Calculated properties

MgAgAs-type ScAuSn by DFT-r2SCAN => volume 22.5 Å³ per atom; vs lab value: volume 22.04 Å³/atom (diffraction)
Pb4STe3 (space group C2/m) by DFT-PBEsol => volume 31.3 Å³ per atom
Be2Zn2S3Se (space group Pm, no. 6) by AM05 => volume 17.4 Å³ per atom
CdMn2SnO6 (space group R3, no. 146) by DFT-HSE06 => volume 11.5 Å³ per atom
Nb6C2ON3 (space group Cm, no. 8) by DFT-HSE06 => volume 11.5 Å³ per atom
Ag2In2Se3S (space group Pm, no. 6), [010] axis strained uniaxially by +1% by PET-OMat-S (machine-learned potential) => volume 28.4 Å³ per atom
Cs2Co4Se3S (space group Amm2, no. 38) by GAM (remark: doubtful) => volume 24.3 Å³ per atom
CuGa2AsS2 (space group I-4m2, no. 119) by DFT-PBEsol => volume 19.7 Å³ per atom
CsRb3TeSe (space group I2_12_12_1, no. 24) by r²SCAN+D3(BJ)-ATM => volume 48.5 Å³ per atom
Li4AgCl5 (space group R3m, no. 160), [1-100] axis strained uniaxially by +2% by DFT-r2SCAN => volume 21.7 Å³ per atom
ZnP2 (space group Pna2_1, no. 33) by vdW-DF-C09 => volume 19.6 Å³ per atom; vs lab value: ZnP2 (P43212): volume 19.82 Å³/atom (diffraction)
Ni3Zn3Ge (space group R-3m, no. 166) by DFT-PBEsol => volume 12.8 Å³ per atom
MgGeN2 (space group I-42d, no. 122), -1.2% (110) biaxial strain by DFT-r2SCAN => volume 11.5 Å³ per atom
In7AlN4P4 (space group P3m1, no. 156) by PET-OMat-S (machine-learned potential) => volume 20.2 Å³ per atom
Mo10AlSn (space group C2/m, no. 12) by DFT-r2SCAN => volume 15.9 Å³ per atom
K2Tl3InBr6 (space group C2, no. 5) by DFT-r2SCAN => volume 36.8 Å³ per atom